First-principles data

## CsTi2CP in P4mm
GGA-PBEsol results
atomic volume: 24 Å^3/atom

## InAlN2 in P3m1, -1.5% uniaxial strain along [0001]
GGA-PBEsol results
remark: doubtful
mean electronic dielectric constant ε∞: 6.213

## Ba2FeNbO6 in No. 123
GGA-PBEsol results
remark: not the ground state; without LO-TO splitting
maximum zone-center phonon frequency (no LO-TO splitting): 604 cm⁻¹

## Ag2Sc in No. 139
r²SCAN results
density of electronic states g(E) within roughly 0.2 eV on either side of the Fermi level: 0.381 states/eV per atom
⟨vF⟩: 5.399 10⁵ m/s

## CdGa4O8Zn in No. 216
MACE-MPA-0+D3(BJ) (machine-learned potential) results
frequency of the lowest Γ-point optical mode (negative values denote imaginary frequencies): 119.0 cm⁻¹

## cinnabar-type HgSe, +1% biaxial strain in the (0001) plane, other dimensions held
r2SCAN+D3(BJ) results
calculated band gap Eg: 0.8 eV
experiment: unstrained HgSe (F-43m): band gap = 0.0 eV (zero-gap material)

## AlB6Sb7 in No. 8
PET-OMAD-S+D3(BJ) (machine-learned potential) results
atomic volume: 19 Å^3/atom

## GaAlP2 in P3m1
GGA-PBE results
static relative permittivity: 12

## STe3Zn4 in No. 215
GGA-PBE results
hole effective mass mh* harmonically averaged over directions: 0.216 m0

## CrSi2 in Fm-3m
WC results
frequency of the lowest Γ-point optical mode (negative values denote imaginary frequencies): 248.1 cm⁻¹

## Se in P3121
GGA-PBE results
hole effective mass mh* harmonically averaged over directions: 0.223 m0
experiment: hole mass = 1.4 m_e (trigonal, density-of-states)

## Fe in No. 225
GGA-PBEsol results
remark: doubtful
atomic volume: 10 Å^3/atom
experiment: volume = 11.58 Å³/atom (diffraction)

## Cl6SiZn, sheet
GGA-PBEsol results
remark: without LO-TO splitting
maximum zone-center phonon frequency (no LO-TO splitting): 473 cm⁻¹

## SrFe2P4O14 in P-1, +3% biaxial strain in the (001) plane
rSCAN results
remark: not the ground state; doubtful
CBM effective mass: 6.95 m0

## Mn2Os4Ta9 in No. 35
GGA-PBE results
atomic volume: 16 Å^3/atom

## Sb in P4/mmm
GGA-PBEsol results
calculated band gap Eg: 0.0 eV
experiment: Sb (amorphous): band gap = 0.1 eV